First-principles data

compound & space group & system & theory & remark & result & observed \\
\hline
KZn2BO3Cl2 & R32 & +1.5% biaxial strain in the (0001) plane & PBE0 & - & theoretical lowest direct band-gap energy E_dir 6.616 eV; strain energy per atom 3.211 meV/atom; average in-plane normal stress (+ tensile, − compressive) 1.640 GPa & - \\
Li2CuBi & F-43m & - & HSE06 & doubtful & theoretical lowest direct band-gap energy E_dir 0.212 eV & - \\
trigonal Ba2ZnF6 & P-3m1, no. 164 & ε_[0001] = -1.5%, uniaxial & HISS & - & theoretical lowest direct band-gap energy E_dir 9.510 eV & - \\
SrLa2Se4 & Fd-3m & - & B1WC & - & theoretical lowest direct band-gap energy E_dir 3.248 eV & - \\
BaMgC2O6 & R-3 & - & PBEsol & - & theoretical lowest direct band-gap energy E_dir 4.418 eV & - \\
monoclinic CdHgSeTe & Pm, no. 6 & ε_[001] = -0.8%, uniaxial & sX-LDA & - & theoretical lowest direct band-gap energy E_dir 0.301 eV & - \\
monoclinic LiTaF6 & C2/m, no. 12 & - & HSE06 & - & theoretical lowest direct band-gap energy E_dir 8.516 eV & - \\
beta-Mg2V2O7 & - & - & HLE17 & - & theoretical lowest direct band-gap energy E_dir 2.711 eV & - \\
Na3BiS4 & I-43m & - & HSE06 & - & theoretical lowest direct band-gap energy E_dir 2.007 eV & - \\
tetragonal CaGaAlS4 & P4/nbm, no. 125 & same cell size and shape as SrGaAlS4 & CAM-B3LYP & - & theoretical lowest direct band-gap energy E_dir 6.662 eV & - \\
monoclinic SrAs3 & C2/m, no. 12 & - & HSE06 & - & theoretical lowest direct band-gap energy E_dir 1.147 eV & - \\
monoclinic Ca6Se3O2 & C2/m, no. 12 & (001) biaxial strain, ε∥ = +1%, ε⊥ = 0 & GW (G0W0@HSE06) & - & theoretical lowest direct band-gap energy E_dir 1.841 eV & - \\
rhombohedral NaTaN2 & R-3m, no. 166 & at a pressure of 2.5 GPa & HSE06@PBE & - & theoretical lowest direct band-gap energy E_dir 3.165 eV & - \\
chalcopyrite BeSnP2 & - & - & HSE06 & - & theoretical lowest direct band-gap energy E_dir 1.778 eV & - \\
chalcopyrite BeSiN2 & I-42d, no. 122 & (110) biaxial strain, ε = +2% & PBEsol & - & theoretical lowest direct band-gap energy E_dir 3.385 eV & - \\
ScAl4N5 & I-4m2 & -2.25% uniaxial strain along [100] & r2SCAN & - & theoretical lowest direct band-gap energy E_dir 2.974 eV & Al0.8Sc0.2N (alloy, P63mc): band gap = 5.0 eV (film, absorption edge from spectroscopic ellipsometry) \\
tetragonal Mg2SnSiN4 & I-4, no. 82 & - & PBEsol & - & theoretical lowest direct band-gap energy E_dir 2.411 eV & - \\
ZrCoBi & F-43m & - & HLE17 & - & theoretical lowest direct band-gap energy E_dir 1.557 eV & - \\
rhombohedral Ti3S5Se & R3, no. 146 & - & HSE06+D3(BJ) & - & theoretical lowest direct band-gap energy E_dir 0.936 eV; arithmetic mean of the Voigt and Reuss shear moduli 40.17 GPa; Young's modulus (Voigt–Reuss–Hill average) 95.19 GPa; second-order elastic constant C11 165.5 GPa; second-order elastic constant C12 31.34 GPa; second-order elastic constant C13 11.70 GPa & - \\
tetragonal ordered CdS0.5Se0.5 & P-4m2, no. 115 & (110) biaxial strain, ε∥ = +4.5%, ε⊥ = 0 & HSE06 & - & theoretical lowest direct band-gap energy E_dir 1.444 eV & - \\
cubic Na3Sb & - & - & vdW-DF-cx & - & theoretical lowest direct band-gap energy E_dir 0.495 eV & Na3Sb (hexagonal, Na3As type, P63/mmc): band gap = 1.1 eV (n-type) \\
trigonal CsMgBiBr6 & P312, no. 149 & - & HSE06 & - & theoretical lowest direct band-gap energy E_dir 4.485 eV & - \\
Hg3MgS2Se2 & Cmm2 & - & HSE06 & - & theoretical lowest direct band-gap energy E_dir 0.986 eV; harmonic mean of the directional hole effective masses 0.264 mₑ & - \\
LiNbO3-type MgSiO3 & - & at a pressure of 3 GPa & M06 & - & theoretical lowest direct band-gap energy E_dir 8.757 eV & MgSiO3 (enstatite, Pbca) at ambient pressure: band gap = 8.8 eV (300 K, normal-incidence specular reflectance) \\
Li4CaSb2 & R-3m & - & r2SCANh & - & theoretical lowest direct band-gap energy E_dir 2.423 eV & - \\
Pb3Nb2O8 & R-3m & on the lattice of Ba3Nb2O8 & LDA & - & theoretical lowest direct band-gap energy E_dir 3.168 eV & - \\
monoclinic ordered Cd0.5Hg0.5Se & Cm, no. 8 & (001) biaxial strain, ε = +1.5% & MS2 & doubtful: the gap is so narrow that the bands may be crossed or inverted & theoretical lowest direct band-gap energy E_dir 0.080 eV & - \\
Te2P2Se & R-3m & on the lattice of Te2As2Se & rev-vdW-DF2 & doubtful: the gap is so narrow that the bands may be crossed or inverted & theoretical lowest direct band-gap energy E_dir 0.314 eV & - \\
rhombohedral Sb2S2Se & R-3m, no. 166 & at a pressure of 3 GPa & M11-L & - & theoretical lowest direct band-gap energy E_dir 0.539 eV & Sb2S2Se (alloy, Pnma): band gap = 1.42 eV (film, optical transmission) \\
monoclinic WO3 & P21/c, no. 14 & - & LDA & doubtful: the cell's symmetry or starting geometry may have kept it from a lower structure & theoretical lowest direct band-gap energy E_dir 1.546 eV & smallest direct gap = 3.5 eV (direct optical gap, photoelectrochemical) \\
monoclinic Pb2ZnO2I2 & C2/m, no. 12 & same cell size and shape as Pb2CdO2I2 & HSE06 & - & theoretical lowest direct band-gap energy E_dir 3.277 eV & - \\
Cd4SSe3 & R3m & - & HSE06 & - & theoretical lowest direct band-gap energy E_dir 1.558 eV & - \\